First-principles data

[r2SCAN+rVV10] Na3ScF6 (Ia-3): density = 2.79 g/cc, decomposition energy ΔEd (compound minus competing phases) = 10 meV atom⁻¹, energy of cohesion = 4.83 eV per atom; vs lab value: Na3ScF6 (β, P21/c): density 2.87 g/cm³ (X-ray density, X-ray diffraction)
[r²SCAN] LiTa3Os4(102) (I41/amd): work function Φ = 4.77 eV
[HSE06] AlPoI (P21/c): calculated minimum direct band gap = 2.89 eV
[r²SCAN] Mg2ZnBeSe4 (I-4): density = 3.98 g/cc, decomposition energy ΔEd (compound minus competing phases) = 32 meV atom⁻¹, energy of cohesion = 3.50 eV per atom
[HSE06] spinel ZnIn2O4: calculated minimum direct band gap = 2.97 eV, calculated band-gap energy (incl. SOC) = 2.95 eV
[RPBE] LiPd2Al(112) (I4/mmm): RPBE adsorption energy of O = -0.23 eV, RPBE adsorption energy of CO = -0.97 eV, RPBE adsorption energy of O relative to that of CO = 0.74 eV
[GGA-PBEsol] Ti4CuAu3 (P4mm): bulk modulus B0 = 159 GPa
[r²SCAN] Er2Pd2O7 pyrochlore(111) (remark: may be polar): specific surface energy = 1.66 J/m²
[r2SCAN+rVV10] CdCO2I2 (P21/c): average volume per atom = 26.0 A^3/atom
[r2SCAN+rVV10] CuZnAlTe3 (Cm): heat of formation = -0.43 eV per atom
[HSE06] Ga3AlO6 (R-3): calculated bandgap energy = 5.31 eV; vs lab value: Al0.5Ga1.5O3 (alloy, monoclinic beta, C2/m): band gap 5.15 eV (film, XPS energy loss onset)
[HSE06] NiZrW3O12 (R-3): heat of formation = -2.33 eV per atom
[r²SCAN] LuTiO3 (R-3) (remark: the magnetic order is undecided): magnetic moment = 0.20 Bohr magnetons per atom
[r²SCAN] Si8C6O7 (P-31m): average volume per atom = 12.3 A^3/atom
[HSEsol] CaCu16Be7Ge8Te32 (P-4): heat of formation = -0.28 eV per atom
[r²SCAN] LiPd2Al4 (R-3m): bulk modulus B0 = 117 GPa